Computed values

At the DFT-r2SCAN level, CoCuO2 delafossite shows a D_calc of 6.56 g cm⁻³, an energy relative to the most stable decomposition products of -57 meV atom⁻¹ and a cohesive energy Ec of 4.69 eV per atom.

At the DFT-r2SCAN level, Gd2Si2O7 (gadolinium pyrosilicate) (Fd-3m) shows a shear modulus G of 133 GPa and a Young's modulus (Y) of 335 GPa.

According to DFT-r2SCAN, YMgCo4 (F-43m) has a D_calc of 6.70 g cm⁻³, an energy relative to the most stable decomposition products of 24 meV atom⁻¹, a cohesive energy Ec of 4.19 eV per atom and a D(EF) of 1.08 per eV per atom.

At the G0W0 from r2SCAN level, HfSc3N4 (Pm-3m) (start: r²SCAN) shows a Z(EF) from r2SCAN-based G0W0 of 0.73, a band narrowing at EF from r2SCAN to G0W0 of -10 % and a G0W0 occupied bandwidth (r2SCAN starting point) of 8.04 eV.

At the Boltzmann equation in r2SCAN+U level, V6AuAgBa10O24 (P-3) (temperature: 300) shows an average κ_lat (r2SCAN+U, 300 K) of 0.67 W/m·K, a minimum over directions of the lattice thermal conductivity κl at 300 K from Boltzmann transport using r2SCAN with a Hubbard U correction of 0.61 W/m·K, a r2SCAN+U Boltzmann-transport phonon thermal conductivity anisotropy factor (highest/lowest direction) at T = 300 K of 1.30, a mean phonon Γ/ω at 300 K (r2SCAN+U BTE) of 6.55 % and a relative contribution of phonon coherences to the lattice thermal conductivity at 300 K (BTE, r2SCAN+U) of 45.82 %.

At the r2SCAN+rVV10 level, Te7S2 (C2) (temperature: 300) shows a lattice contribution to the c-axis thermal conductivity at 300 K from Boltzmann transport theory at the r2SCAN level of 0.65 W/m·K.

As measured, VO(AsO4) (P21/c) has a volume of 11.92 Å³/atom (298 K, diffraction). At the r2SCAN+rVV10 level, VO(AsO4) (vanadyl arsenate) (P4/n) shows a volume per atom of 11 A^3/atom.

At the DFT-r2SCAN level, a (11-23)-oriented MoNb4Ti2Hf surface (R-3m) shows a surface energy γ of 2.3 J/m^2.

At the perturbation theory (r2SCAN) level, HgAg2GeS4 (I-42m) (temperature: 900, bands: hse06, carriers: holes, doping: 19) shows an AMSET input high-frequency relative permittivity of 7.9.

At the DFT-r2SCAN level, Al2ZnSiN4 (P21) shows a high-frequency dielectric constant ε∞ (r2SCAN) of 4.50.

According to DFT-HSE06, ordered Ge0.5Si0.5O2 (I-4) (temperature: 300) has a HSE06 BTE lattice thermal conductivity κL in the best-conducting direction at 300 K of 11.59 W/m·K, a HSE06-BTE average κ_lat at 300 K with no isotope scattering of 10.60 W/m·K, a four-phonon scattering fraction for heat-carrying phonons at 300 K (BTE, HSE06) of 41.9 %, a thermal-conductivity-weighted median phonon mean free path at 300 K from HSE06 BTE calculations of 17.5 nm, an a-axis lattice thermal conductivity at 300 K (BTE, HSE06) of 11.59 W/m·K and a HSE06 phonon thermal conductivity in the b direction at 300 K from Boltzmann transport theory of 11.59 W/m·K.

At the DFT-r2SCAN level, CdPb2SrO6 (R3) shows a D_calc of 7.91 g cm⁻³, an energy relative to the most stable decomposition products of 13 meV atom⁻¹ and a cohesive energy Ec of 4.07 eV per atom.

According to DFT-r2SCAN, a (10-3)-oriented Be2Zn3S5 surface (P21) has a surface energy γ of 0.5 J/m^2.

At the DFT-r2SCAN level, a (211)-oriented GaCd2Mg4Li surface (I4/mcm) shows a work function φ of 3.6 eV.

According to DFT-r2SCAN, TiGaLiGeO6 (P1) has a compression modulus of 112 GPa.

According to Boltzmann equation in PET-MAD, on a structure that the potential relaxed and DFT didn't, MgGeO3 (R-3) (temperature: 300) has a mean lattice thermal conductivity κL at 300 K (BTE, machine learning potential) of 15.81 W/m·K, a highest principal lattice thermal conductivity at 300 K from the Peierls–Boltzmann equation with a machine-learned force field of 16.82 W/m·K, a lowest principal lattice thermal conductivity (LTC) at 300 K from a phonon BTE calculation with a machine learning potential (MLP) of 13.79 W/m·K, a max/min LTC anisotropy at 300 K (MLIP-BTE) of 1.22, a MLIP-BTE average κ_lat at 300 K with no isotope scattering of 16.26 W/m·K and a MLIP-BTE average phonon linewidth normalized by frequency at 300 K of 1.17 %.